Calculated properties

antiperovskite Fe₃AlC, +1.5% uniaxial deformation along [001] by PET-OMat-S (machine-learned potential) -> atomic volume 10.5 Å3/atom
ZnPbO2 in P4mm, at 3 GPa by PBE0@PBE -> theoretical E_gap 3.15 eV
BiSb₃Se₄Te₂, 2D sheet by PBEsol -> electron affinity (EA) 4.88 eV
NaGeNO in Pca2₁, under +3% shear between [001] and [010] by PET-MAD-S 1.6 (machine-learned potential) -> strain energy 1.575 meV/atom, shear stress 1.305 GPa
In₃PAs₂ in P3m1, ε = +2% along [0001], all other strain components zero by GFN1-xTB (tight binding) -> lowest zone-center optical phonon frequency (negative if imaginary) 24.11 cm-1
HgZnSeTe in P3m1, -1.5% biaxial strain in the (11-20) plane by PBEsol -> relative change in the (112̄0) interplanar spacing 1.560 %
TiTaNb₅N₇ in I4mm by PW91 -> average DOS within approximately ±0.4 eV of the Fermi level 0.452 states/eV per atom
HgZn₂SeTe₂ in P3m1 by PBE+D3 -> atomic volume 28.4 Å3/atom
zinc-blende AlP in F-43m, +1% biaxial strain in the (110) plane, other dimensions held by LDA -> theoretical smallest direct gap 2.998 eV [observed: unstrained AlP (F-43m): smallest direct gap 3.62 eV (experimental value from Madelung's handbook)]
Bi3Sb5 in R3m by PBE -> Voigt–Reuss–Hill shear modulus 20.40 GPa, E_VRH 50.87 GPa, C11 81.69 GPa, C12 23.53 GPa, C13 20.37 GPa, C33 35.29 GPa
TaVWN₃ in Amm2 by PBEsol -> atomic volume 9.8 Å3/atom
Cd₆Se₅Te in R3 by bond-order (force field) (remark: without LO-TO splitting) -> ω_max(Γ) 225 cm-1
ordered Sn₀.₅Ge₀.₅S₀.₅Se₀.₅, 2D sheet, uniaxial strain of -1% parallel to the shortest primitive vector by PBEsol -> electron affinity (EA) 3.87 eV
GeSSe, 2D sheet, ε_biax = +2% in plane by PW91 (remark: without LO-TO splitting) -> ω_max(Γ) 347 cm-1
InAl₂As₃ in P3m1, cell parameters taken from InAl₂Sb₃ by MACE-MPA-0 (machine-learned potential) -> Voigt–Reuss–Hill shear modulus 20.79 GPa, E_VRH 44.12 GPa, C11 45.72 GPa, C12 3.64 GPa, C13 1.01 GPa, C33 47.99 GPa
ScIn₃O₆ in P3̄m1 by MACE-MPA-0 (machine-learned potential) -> C44 61.10 GPa, ν_VRH 0.347, longitudinal wave velocity of the polycrystalline aggregate 6.021 km s⁻¹, polycrystalline shear wave velocity 2.911 km s⁻¹, elastic Debye temperature θD 407.2 K
NaCu₄CrF₁₂ in Cmmm by PBE+U -> largest on-site spin moment 2.940 Bohr magnetons
Li₂Be₂CSe in P4mm by PBE+D3(BJ) -> formation energy from the elements -0.35 eV atom⁻¹
In2GaN3 in Cmc21 by PET-OMAD-S+D3(BJ) (machine-learned potential) -> formation energy from the elements -0.27 eV atom⁻¹
Pt8In2Se in P4/mmm by PET-OMat-S (machine-learned potential) -> C44 39.60 GPa, ν_VRH 0.389, longitudinal wave velocity of the polycrystalline aggregate 3.556 km s⁻¹, polycrystalline shear wave velocity 1.517 km s⁻¹, elastic Debye temperature θD 198.4 K
H₂SeO₃ in P1, under 6 GPa pressure by PBE0@PBE -> theoretical E_gap 6.39 eV
Hf₄ZnSn in C2/m, ε_biax = +3% in the (001) plane by PBEsol -> atomic volume 20.9 Å3/atom
CuPt-ordered InGaAs2 in R3m by PBE -> atomic volume 26.7 Å3/atom
ordered HfGe₀.₅Si₀.₅Te in P4̄m2 by PET-MAD-S 1.6 (machine-learned potential) (remark: doubtful: it relaxed to a cell whose proportions differ from the given one's by over 8%) -> compression modulus 39 GPa
Ta3CN2 in Amm2, +2.25% uniaxial strain along [010] by rev-vdW-DF2 -> average DOS within approximately ±0.4 eV of the Fermi level 0.233 states/eV per atom
ordered Sn₀.₁₂₅Si₀.₃₇₅Ge₀.₅ in Amm2, ε_biax = -2.4% in the (010) plane by MACE-MPA-0 (machine-learned potential) -> strain energy 10.75 meV/atom, average in-plane stress (tensile positive) -3.139 GPa
sapphire (Al₂O₃), under 9 GPa pressure by PBEsol -> atomic volume 8.3 Å3/atom [observed: Al2O3 (R-3c) at ambient pressure: volume 8.47 Å³/atom (300 K, diffraction)]
ordered Ge₀.₅Sn₂.₅N₄ in Pm by MACE-MPA-0 (machine-learned potential) -> formation energy from the elements 0.20 eV atom⁻¹
WMoS4, sheet by HSE06@PBE -> ionisation energy 5.98 eV
NaMgPO₃ in Cmcm by r2SCAN (remark: doubtful) -> average DOS within approximately ±0.4 eV of the Fermi level 0.624 states/eV per atom
TiO₂ in P3₂21 by GFN1-xTB (tight binding) -> atomic volume 17.0 Å3/atom [observed: TiO2 (P42/mnm): volume 10.39 Å³/atom (300 K, diffraction)]
CuWSe4 in P2/m by LDA (VWN) -> theoretical E_gap 0.00 eV